tetragonal GdVO$_4$ (gadolinium vanadate) [P4/nbm], ε_[110] = -3%, uniaxial by HISS => volume 11.8 Å³ per atom; vs observed: unstrained GdVO4 (I41/amd): volume = 13.63 Å³/atom (diffraction)
orthorhombic WMoCuPt [Pmmm] by PET-OMAD-S (machine-learned potential) => volume 14.3 Å³ per atom
hexagonal MgSc$_4$C$_2$S [P$\bar{6}$m2] by r²SCAN => volume 17.6 Å³ per atom
monoclinic MoP$_2$ (molybdenum diphosphide) [C2/m] by SevenNet-l3i5 (machine-learned potential) => volume 14.9 Å³ per atom
CuPt-ordered InAlP$_2$, -2% (0001) biaxial strain by GGA-PBEsol => volume 22.2 Å³ per atom
ZnSiN2 [I-42d], -0.5% biaxial strain in the (001) plane by r²SCAN => volume 10.2 Å³ per atom
Ca2YCu3 [P4/mmm] by GGA-PBEsol => volume 21.0 Å³ per atom
monoclinic NiBi$_2$ [C2/m], pressurized to 1 GPa by WC => volume 22.9 Å³ per atom
monoclinic Zn$_3$Ge$_3$P$_3$Sb$_2$As [Cm] by r²SCAN => volume 23.2 Å³ per atom
trigonal GeBi$_4$Te$_7$ [P$\bar{3}$m1] by DFT-LDA => volume 31.8 Å³ per atom
cubic Li$_3$As (lithium arsenide) [Fm$\bar{3}$m] by AM05 => volume 14.4 Å³ per atom; vs observed: Li3As (P63/mmc): volume = 16.27 Å³/atom (diffraction)
trigonal SrCoO$_6$Br [P312], ε_[0001] = -0.5%, uniaxial by GGA-PBEsol => volume 12.4 Å³ per atom
Heusler TiCu$_2$Al by HISS => volume 13.4 Å³ per atom; vs observed: volume = 13.66 Å³/atom (diffraction)
Cs2SCl6 [Fm-3m] by GGA-PBEsol => volume 29.1 Å³ per atom
orthorhombic TlIn$_4$I$_2$Br$_3$ [Imm2] by HSE => volume 40.2 Å³ per atom
tetragonal Cu$_4$Si [I4/m] by HSE => volume 12.0 Å³ per atom